Gd2Ni2O7 (Fd-3m), (110) face; r2SCAN; ionization potential (IP): 4.26 eV
Ni2Rh2Pt (I4/mmm); r2SCAN; largest atomic magnetic moment: 0.94 μ_B; Js: 0.00 T; modulus of the electron spin polarization P(EF): 0.00 %; energetic preference for ferromagnetism over the lowest-lying alternative ordering: -4.5 meV per magnetic atom
MoO2F2 (P-3); r2SCAN; computed minimum direct band gap: 4.06 eV
IrGe2 (Fm-3m); r2SCAN+rVV10; incompressibility: 163 GPa
GeSbSe2F (C2/m); HSE06+D3; magnetization M: 0.00 μ_B/atom
Pd7Zn3 (P4/mmm), (110) face; LDA; work function: 5.30 eV
KGaSi7Te12 (P1); HSE06; computed band-gap energy: 2.47 eV
ZrPtSn (F-43m); r2SCAN; average volume per atom: 21.6 Å³ per atom
B2OS2 (P63/mmc); HSE06; computed minimum direct band gap: 5.06 eV
KSnSb (P63mc), temperature: 300; r2SCAN; r2SCAN-BTE phonon thermal conductivity at 300 K, maximised over all directions: 1.98 W m⁻¹ K⁻¹; isotope-pure κph at T = 300 K, averaged over directions (BTE, r2SCAN): 1.63 W m⁻¹ K⁻¹; 4ph scattering rate Γ_4ph normalised by the total rate for heat-carrying modes at 300 K (BTE with r2SCAN force constants): 17.1 %; phonon MFP at 50% of cumulative κL at 300 K from the Boltzmann transport equation with r2SCAN: 30.6 nm; κL along a at 300 K (BTE, r2SCAN): 1.98 W m⁻¹ K⁻¹; lattice thermal conductivity along the b axis at 300 K (BTE, r2SCAN): 1.98 W m⁻¹ K⁻¹
NaSi2 (P4132); r2SCAN; average volume per atom: 21.6 Å³ per atom
ThS2 (P-3m1), bands: hse06, direction: fastest, kelvin: 300, field: 100, length: 50; ensemble Monte Carlo (on r2SCAN's valleys corrected by HSE06) (remark: with imaginary phonons left out); v_drift (electrons, F = 100 kV/cm): 0.09 10⁷ cm/s; average electron energy at 100 kV/cm: 0.063 eV; average electron velocity over the first 50 nm at 100 kV/cm: 0.09 10⁷ cm/s; longitudinal electron mobility (∥ E, Monte Carlo): 11 cm2/V·s
Tm5Pb2Ge2 (Cmce); r2SCAN; r2SCAN-calculated λ × mean-squared phonon energy: 50 meV²; logarithmic moment ω_log of the Eliashberg spectral function at the r2SCAN level: 10.0 meV
Ba2HfSi2O8 (P-3); r2SCAN; crystal density: 4.90 g/cm3; decomposition energy ΔEd (compound minus competing phases): 53 meV atom⁻¹; atomisation energy per atom: 6.58 eV per atom
SrSn2Bi2 (R-3m), (01-18) face; r2SCAN; surface energy σ: 0.33 J m-2
chalcopyrite BeSnAs2 (I-42d); strained cells' levels (r2SCAN, without spin-orbit coupling); deformation potential E_def of the valence band: 2.2 eV
NiPtRh2O6 (R3), (10-17) face; r2SCAN+U (remark: may be polar); surface energy σ: 1.71 J m-2
CsSrI3 (Cmcm); HSE06; computed band-gap energy: 4.84 eV
Na4Pd2O (P4/nmm), spin-orbit: if heavy; phonons alone in r2SCAN, at 300 K; resistivity due to phonon scattering at 300 K, calculated with the r2SCAN functional and any correction for spin-orbit interaction: 9.24 μΩ-cm; electron MFP at 300 K (r²SCAN, incl. SOC correction if any): 27.3 nm
ErZrRu2 (Fm-3m); r2SCAN+U; incompressibility: 161 GPa
AlRh3Ir8V12O48 (C2/m), temperature: 300, grain: 50; r2SCAN+U; Γ_4ph/Γ_total of heat-carrying phonons at 300 K (r2SCAN+U, BTE): 2.8 %; r2SCAN+U BTE phonon MFP at 50% thermal conductivity accumulation at 300 K: 219.6 nm
Ni3Ga2Al (P-3m1); r2SCAN; r2SCAN resistivity of a square wire of width 8 nm at 300 K, including any spin-orbit correction: 18.0 μΩ-cm; r2SCAN Drude scattering time τ of electrons at 300 K, including any SOC correction: 10.7 fs; Ziman resistivity ρe-ph at T = 77 K (r²SCAN plus SOC correction, if any): 1.51 μΩ-cm; r2SCAN plasma energy including any spin-orbit correction: 7.20 eV; phonon-limited TCR at 300 K (r2SCAN, including any SOC correction): 0.357 % per K; ratio of the largest to the smallest principal resistivity: 1.03
CdGa6As4Se4 (P-42m); DD-r2SCANH with spin-orbit coupling; computed band-gap energy: 1.57 eV
CsBa2Pd2Si15 (Imma); r2SCAN; magnetization M: 0.00 μ_B/atom
Pt2TiO4 (I41/amd), (001) face; r2SCAN+U (remark: may be polar); surface energy σ: 1.81 J m-2
Lu2Zr3O9 (P-1); HSE06; computed minimum direct band gap: 5.28 eV; computed SOC-corrected band gap: 5.24 eV
Os3IrB4 (P-6m2), (21-30) face; r2SCAN; surface energy σ: 3.01 J m-2
KNiPb4 (I4/mcm); r2SCAN; formation energy from the elements: -0.07 eV per atom
delafossite CuFeO2 (R-3m), temperature: 300; Boltzmann equation in r2SCAN+rVV10 (remark: without scattering by spins); direction-averaged lattice thermal conductivity κL at 300 K from dispersion-corrected r2SCAN: 18.4 W m⁻¹ K⁻¹; lattice contribution to the thermal conductivity along the least conducting axis at 300 K, calculated by solving the BTE with the r²SCAN functional: 14.35 W m⁻¹ K⁻¹; κL,max/κL,min at 300 K (r2SCAN, BTE): 1.84; vs measured: thermal conductivity 8.6 W/(m K) (301 K)
Rb7BaHfNb7O24 (R3m); r2SCAN; incompressibility: 115 GPa
IrGaSi6 (R-3m); r2SCAN; incompressibility: 107 GPa
CoAl(BO3)2 (R32); r2SCAN; crystal density: 4.30 g/cm3; decomposition energy ΔEd (compound minus competing phases): 29 meV atom⁻¹; atomisation energy per atom: 6.19 eV per atom